Simulation summary

bct Si [I4/mmm] was studied in r2SCAN+rVV10, where its Voigt–Reuss–Hill shear modulus equals 49.80 GPa, its VRH-averaged elastic modulus E equals 126.2 GPa, its C11 equals 152.2 GPa, its C12 equals 61.18 GPa, its C13 equals 46.48 GPa and its C33 equals 201.8 GPa. In experiments on Si (Fd-3m), the shear modulus is 68.9 GPa and the Young's modulus is 160 GPa (298 K).
the (001) C54 TiGe₂ surface [Fddd, orthorhombic] (10.9 Å film) was studied in optB88-vdW, where its density of electronic states g(E) within roughly 0.2 eV on either side of the Fermi level equals 0.764 states/eV per atom.
the (101̄0) WZ InAs surface (7.4 Å film) was studied in r2SCAN meta-GGA, where its specific surface energy equals 0.48 J/m². When InAs (F-43m) is measured, the surface energy is 0.43 J/m² (single crystal, (110) face, indentation).
CdCN₂ [C2/m, monoclinic] was studied in PBE0@PBE, where its calculated energy band gap equals 4.30 eV.
Within DFT (PBE), a Sn_Ga center in InGaAl₂O₆ [R3, rhombohedral] (1 in 4) (remark: doubtful) is found to have a substitution energy of 2.85 eV.
Within DFT (PBEsol), the (110) rock-salt PbTe surface (11.4 Å film) is found to have an EA of 4.31 eV. Experiment gives PbTe (Fm-3m) an electron affinity of 4.6 eV (photoemission).
Within vdW-DF2, the (110) B2 NiMn surface (6.1 Å film) is found to have a magnetic moment per atom of 2.17 Bohr magnetons per atom.
the (110) cubic AlP surface (7.8 Å film) was studied in HSEsol, where its calculated energy band gap equals 2.11 eV. As measured, bulk AlP (F-43m) has a band gap of 2.45 eV (300 K, indirect absorption edge).
Within DFT (PBE), the (001) perovskite BaZrS₃ surface (10.5 Å film) (remark: doubtful: a label or description may not fit the structure that was computed) is found to have a ⟨d_NN⟩ of 2.612 Å, a separation of the film's two opposite outermost atomic planes of 9.796 Å and a min. internuclear distance of 2.350 Å.
Within r2SCAN+D3(BJ), a Si_C center in C [Fd3̄m, cubic] (1 in 32) (remark: doubtful: it includes the strain energy of another functional's geometry) is found to have a substitution energy of 3.70 eV.
A two-dimensional crystal of TiSSe [P3m1, trigonal] (4 layers) was studied in PBE+D3(BJ), where its cleavage energy E_cl equals 0.56 J/m².
Within PBE+D3(BJ), a sheet of Zn2AsBr [R3m] (1 layer) is found to have a formation energy of -0.28 eV atom⁻¹.
Cl substituting for S (site 2 of 3) in LiTi3S6 [P-3m1] (1 in 18) was studied in PBE+D3(BJ) (remark: doubtful), where its density of electronic states g(E) within roughly 0.4 eV on either side of the Fermi level equals 0.423 states/eV per atom.
Within r2SCAN meta-GGA, ordered Al₁.₅Ga₀.₅O₃ [Cm, monoclinic] is found to have a lattice constant a of 11.95 Å, a unit-cell edge length b of 2.948 Å and a unit-cell edge length c of 5.664 Å.
Within PBE+D3(BJ), NbMo₃Se₈ [Pmm2, orthorhombic] is found to have a lattice constant a of 3.318 Å, a unit-cell edge length b of 12.56 Å and a unit-cell edge length c of 5.749 Å.
MgZnSiO₄ [C2/m, monoclinic] was studied in MACE-MPA-0 (machine-learned potential), where its formation energy equals -2.47 eV atom⁻¹.
A two-dimensional crystal of SnPtS₄ [P2/m, monoclinic] (1 layer) was studied in PET-MAD-S 1.6+D3(BJ) (machine-learned potential), where its cleavage energy E_cl equals 0.38 J/m².
A Liᵢ⁰ center in MgCdZn₂O₄ [Pm, monoclinic] (32-atom cell, from the pure elements) was studied in DFT (PBEsol), where its defect formation energy equals -0.51 eV.
MgTa₂O₆ [Amm2, orthorhombic] was studied in PBE+U (remark: doubtful), where its electron band mass equals 1.54 m0.
Within PBEsol+D3, a sheet of BiSb3Se3Te3 [Cm] (2 layers) (remark: doubtful) is found to have an EA of 4.96 eV.
LaYTa2O8 [C2] was studied in r2SCAN+D3(BJ)-ATM, where its calculated largest E_g near the Fermi energy equals 4.615 eV and its calculated energy separation between the highest filled and lowest empty states equals 4.615 eV.
ScInAl₂O₆ [R3, rhombohedral] was studied in r2SCAN meta-GGA, where its hole conductivity effective mass (directional harmonic mean) equals 2.014 m0, its Voigt–Reuss–Hill shear modulus equals 108.2 GPa, its VRH-averaged elastic modulus E equals 273.5 GPa, its largest normal-mode wavenumber at the simulation cell's Brillouin-zone center equals 707.1 cm⁻¹, its ScAlO₃–InAlO₃ mixing energy (R3c endmembers as reference) equals 4.056 meV per atom and its polycrystalline Poisson's ratio ν (Hill average) equals 0.264.
Within PET-OMat-S (machine-learned potential), a Hg_Te⁰ center in Hg₃S₂Te [P3m1, trigonal] (24-atom cell, from the pure elements) is found to have a defect formation energy of 0.96 eV.
Within r2SCAN meta-GGA, the (112̄0) facet of merenskyite (PdTe₂) (6.1 Å film) is found to have a work function Φ of 4.91 eV.